| crystal | symmetry | system | measured | theory | remark | result |
|---|---|---|---|---|---|---|
| cubic perovskite barium zirconium oxide | - | Mg-on-Ba substitution (MgBa), sublattice concentration 1/8 | undoped BaZrO3 (Pm-3m): band gap = 4.97 eV (powder, 295 K, diffuse reflectance) | GW (G0W0@HSE06) | - | calculated largest energy gap near the Fermi level 5.327 eV; calculated E_LUMO − E_HOMO 5.327 eV |
| ordered Ga0.2Al0.8N | Cm, monoclinic | neutral antisite N on the Al sublattice (NAl) (site 1 of 4), 50 atoms per supercell, pure elements as reference | - | r2SCAN+D3(BJ) | doubtful: it includes the strain energy of another functional's geometry | formation enthalpy 10.5 eV |
| MoAl5 | P6322 | Au substituting for Mo, 1 in 8 | - | HSE | - | electronic density of states near the Fermi level (within about 0.4 eV) 0.185 states/eV per atom |
| ZrTa2C3 | Immm | neutral C vacancy (site 2 of 2), 30-atom cell, from the pure elements | - | MACE-MPA-0 (machine-learned potential) | - | formation enthalpy 0.9 eV |
| YURh4B4C2 | Cmmm, orthorhombic | - | - | PET-OMat-S (machine-learned potential) | - | polycrystalline shear modulus in the Voigt-Reuss-Hill approximation 52.07 GPa; Hill-averaged Young's modulus 144.1 GPa; ω_max(Γ) of the simulation cell 1267 1/cm; energy of mixing ΔE_mix (reference states: URh2B2C and YRh2B2C, both in space group I4/mmm) -4.356 meV/atom; VRH Poisson's ratio 0.383; polycrystalline longitudinal elastic wave velocity v_l 5.514 km/s |
| MoTe2 | P-6m2 | sheet, 2 layers | MoTe2 (P63/mmc): electron affinity = 4.14 eV (film, 5.6 nm, UPS valence edge combined with the Tauc gap) | rVV10 | - | electron affinity 4.1 eV |
| Mn4Co4SiGe3 | Pm, monoclinic | - | - | GGA-PBEsol | - | V/N 12 A^3/atom |
| B2 TiRu | Pm-3m, cubic | In-on-Ti substitution (InTi), sublattice concentration 1/16 | - | GAM | - | electronic density of states near the Fermi level (within about 0.4 eV) 0.287 states/eV per atom |
| TiTaSn | I4/mmm | (001) surface, 21.9 Å film | - | r²SCAN | - | work function Φ 4.1 eV |
| Au4In | I4/m, tetragonal | - | - | GGA-PBEsol | - | lowest zone-center optical phonon frequency (negative if imaginary) 58.33 1/cm |
| Sr2Pd3CuSb4 | P-4m2, tetragonal | Bi-on-Sb substitution (BiSb) (site 3 of 3), sublattice concentration 1/16 | - | BEEF-vdW | - | electronic density of states near the Fermi level (within about 0.4 eV) 0.399 states/eV per atom |
| CaNi2Ga2 | Fmmm | - | - | HSE | - | electronic density of states near the Fermi level (within about 0.4 eV) 0.392 states/eV per atom |
| VTiCN | R3m, rhombohedral | neutral missing C atom (Va_C) (next to 6 V), calculated in a cell of 32 atoms | - | r²SCAN | - | electronic density of states near the Fermi level (within about 0.4 eV) 0.440 states/eV per atom |
| CaPd2NiGa4 | R-3m | Co substituting for Pd, 1 in 8 | - | PBEsol+DMFT | - | maximum long-time d-shell magnetic moment in the paramagnetic phase 0.250 μ_B; largest instantaneous d-shell moment m_inst 1.397 μ_B |
| NaLiInGaS4 | I-4 | - | - | r²SCAN | - | V/N 24 A^3/atom |
| ordered Cd0.75Hg0.25Te | P3m1, trigonal | - | Cd0.75Hg0.25Te (alloy, F-43m): optical gap = 1.03 eV (film, electrodeposited, annealed at 300 C, optical absorption) | DSH | - | calculated largest energy gap near the Fermi level 1.187 eV; calculated E_LUMO − E_HOMO 1.187 eV |
| tetragonal tin(II) oxide | - | Ge-on-Sn substitution (GeSn), sublattice concentration 1/16 | - | DFT-LDA | - | electronic density of states near the Fermi level (within about 0.4 eV) 0.055 states/eV per atom |
| Pd2Au2Ag3 | C2/m | - | - | vdW-DF-C09 | doubtful: it includes the strain energy of another functional's geometry | E_form -0.1 eV atom⁻¹ |
| Ba2AgGa3 | Fmmm | K substituting for Ba (next to 2 Ag and 10 Ga), 1 in 8 | - | PET-MAD-S 1.6 (machine-learned potential) | - | substitution energy E_sub 1.4 eV |
| PdCuTe4 | P2/m, monoclinic | Se-on-Te substitution (SeTe) (next to 1 Cu and 2 Pd), sublattice concentration 1/32 | - | r²SCAN | - | lattice parameter along the a axis 5.284 Å; unit-cell parameter b 3.994 Å; unit-cell parameter c 7.152 Å; doped-site bond distance d_avg, averaged over the 3 nearest neighbours 2.632 Å; volume change per atom -0.003 % |
| NaLi2LaP2 | P-3m1 | (11-20) surface, 10.7 Å film | - | GGA-PBEsol | - | ionisation energy 3.8 eV |
| ZrNbW2N4 | P-6m2 | (11-20) surface, 4.4 Å film | - | GGA-PBEsol | - | work function Φ 4.0 eV |
| CrAlSe3 | Cmc21, orthorhombic | - | - | SevenNet-0 (machine-learned potential) | doubtful: it includes the strain energy of another functional's geometry | E_form -0.7 eV atom⁻¹ |
| Y3CuZn2 | P4/mmm, tetragonal | - | - | GGA-PBEsol | - | V/N 21 A^3/atom |